Simulation summary

| Crystal | Symmetry | System | Functional | Remark | Result | measured |
|---|---|---|---|---|---|---|
| wurtzite InN | P63mc | - | DFT (LDA) | - | bulk modulus K 135 GPa | bulk modulus = 125.5 GPa (powder, x-ray diffraction in a diamond-anvil cell) |
| Sn7Si5 | P3m1, #156 | uniaxial strain ε = +2.4% along [11-20] | BLYP | doubtful: the k-mesh, or the interpolation on it, may be too coarse | density of electronic states g(E) within roughly 0.4 eV on either side of the Fermi level 0.175 states/eV per atom | - |
| In2GaAlN4 | Cm, #8 | uniaxial strain ε = +2.25% along [100] | DFT-PBE | - | atomic volume 14 A^3/atom | - |
| Ta2NbN3 | Imm2 | +1.2% biaxial strain in the (001) plane | MACE-MPA-0 (machine-learned potential) | - | strain energy 4.626 meV atom⁻¹; half-trace of the in-plane stress tensor (compression negative) 5.315 GPa | - |
| MoZrN2 | P6_3/mmc, #194 | - | DFT-PBE | - | density of electronic states g(E) within roughly 0.2 eV on either side of the Fermi level 0.273 states/eV per atom | - |
| HgTiNSb | P3m1, #156 | - | DFT-PBE | - | mass per unit volume 6.569 g cm⁻³; mean nearest-neighbor separation 2.188 Å | - |
| L10 PtZn | P4/mmm | - | DFT-PBEsol | - | mass per unit volume 15.46 g cm⁻³; mean nearest-neighbor separation 2.655 Å; a-axis lattice constant 2.836 Å; lattice constant c 3.478 Å; mean bond length between the Pt site and its 12 nearest neighbours 2.715 Å | a = 2.864, c = 3.51 Å (diffraction) |
| ZnTe | P6422 | +2.25% biaxial strain in the (0001) plane | DFT-PBE | - | strain energy 6.139 meV atom⁻¹; half-trace of the in-plane stress tensor (compression negative) 1.586 GPa | - |
| TiMo2ReS8 | P3m1 | +3% biaxial strain in the (0001) plane | PBE+D3(BJ) | doubtful | density of electronic states g(E) within roughly 0.4 eV on either side of the Fermi level 0.294 states/eV per atom; spin polarization around the Fermi energy 6.55 % | - |
| In4GaAl2P7 | R3m | -2% uniaxial strain along [0001] | MACE-MPA-0+D3(BJ) (machine-learned potential) | - | strain energy 3.657 meV atom⁻¹; σ_uniaxial (tensile > 0) -2.483 GPa | - |
| CoNi3O4 | Cmmm | - | AM05 | - | magnetization M 0.8 μB per atom | - |
| Li3SbNi2O6 | C2/m, #12 | C2/m site ordering, fraction of unlike pairs = 67% | DFT-PBEsol | - | magnetization M 0.3 μB per atom | - |
| TaWMo2Se8 | Pmm2, #25 | shear strain of +3.38% between the [100] and [001] directions | PBE+D3(BJ) | - | strain energy 5.036 meV atom⁻¹; shear stress σs 2.346 GPa | - |
| CaH2 | Fm-3m, #225 | at 3 GPa | vdW-DF-C09 | without LO-TO splitting | top zone-centre optical mode 1032 1/cm | - |
| LiAu2 | P-3m1, #164 | - | PET-OMAD-S (machine-learned potential) | - | single-crystal elastic constant C11 189.7 GPa; single-crystal elastic constant C12 122.2 GPa; single-crystal elastic constant C13 57.73 GPa; single-crystal elastic constant C33 142.8 GPa; single-crystal elastic constant C44 -2.04 GPa | - |
| MnFeNi | Imm2, #44 | biaxial ε∥ = -1.2%, (001) plane | DFT-PBEsol | doubtful | maximum first-shell Mn–neighbour separation r_max 2.515 Å; out-of-plane strain ε⊥ for the (001) orientation 0.823 % | - |
| CeZrNi4 | F-43m, #216 | - | PET-OMat-S (machine-learned potential) | - | formation energy from the elements -0.3 eV/atom | - |
| Sr2InTaO6 | C2/m, #12 | biaxial ε∥ = +3%, (100) plane | PET-OMat-S+D3(BJ) (machine-learned potential) | - | atomic volume 14 A^3/atom | unstrained Sr2InTaO6 (C2/m): volume = 13.61 Å³/atom (diffraction) |
| LiBiO3 | R-3c, #167 | at 8 GPa | DFT-PBEsol | - | a-axis lattice constant 5.304 Å; lattice constant c 13.85 Å; mass per unit volume 7.790 g cm⁻³; mean nearest-neighbor separation 1.895 Å; d_min(Bi–first shell) 2.079 Å; maximum first-shell Bi–neighbour separation r_max 2.079 Å | - |
| Pr3CoGe3 | C2/m, #12 | - | DFT-PBE | - | atomic volume 23 A^3/atom | - |
| CuAlO2 | I-42d, #122 | biaxial ε∥ = +0.8%, (001) plane | DFT-PBEsol | doubtful | density of electronic states g(E) within roughly 0.2 eV on either side of the Fermi level 0.101 states/eV per atom | - |
| Zn2SSe | P3m1 | - | DFT-PBEsol | - | conduction-band effective mass 0.13 m₀ | - |
| NiAl5 | C2/m, #12 | biaxial ε∥ = +4.5%, (001) plane | WC | - | density of electronic states g(E) within roughly 0.2 eV on either side of the Fermi level 0.424 states/eV per atom | - |
| Mg3CdZn2O6 | Cm, #8 | biaxial ε∥ = +1%, (001) plane | SevenNet-0 (machine-learned potential) | - | strain energy 1.168 meV atom⁻¹; half-trace of the in-plane stress tensor (compression negative) 1.447 GPa | - |
| WMoS3Se | P3m1, #156 | uniaxial strain ε = -1.5% along [0001] | PBE+D3(BJ) | - | lowest zone-center optical phonon frequency (negative if imaginary) 36.76 1/cm | - |
| PrFe2GaBi | I4mm, #107 | - | DFT (LDA) | - | atomic volume 18 A^3/atom | - |
| Mn3Ni3SbP2 | P-6, #174 | - | r²SCAN+rVV10 | - | magnetization M 1.1 μB per atom | - |
| Fe6CoPt | P4/mmm | - | DFT-PBE | - | density of electronic states g(E) within roughly 0.2 eV on either side of the Fermi level 0.614 states/eV per atom; spin polarization around the Fermi energy -36.20 %; largest atomic spin magnetic moment 2.748 Bohr magnetons | - |
| Co2RuO4 | Imma, #74 | under uniaxial strain of +2% in the [010] direction, other dimensions fixed | CHGNet 0.3.0 (machine-learned potential) | - | strain energy -11.04 meV atom⁻¹; σ_uniaxial (tensile > 0) -2.161 GPa | - |
| Pb3ZrTi2O9 | Pmm2 | +0.8% biaxial strain in the (001) plane | optB88-vdW | - | calculated lowest direct band-gap energy E_dir 2.322 eV | - |
| LuLaCrGa6 | F-43m, #216 | - | DFT (LDA) | - | magnetization M 0.2 μB per atom | - |
| Co3ZnF8 | P2/m | -3% uniaxial strain along [010] | DFT-PBE | - | maximum first-shell F–neighbour separation r_max 2.068 Å; average transverse strain 1.266 % | - |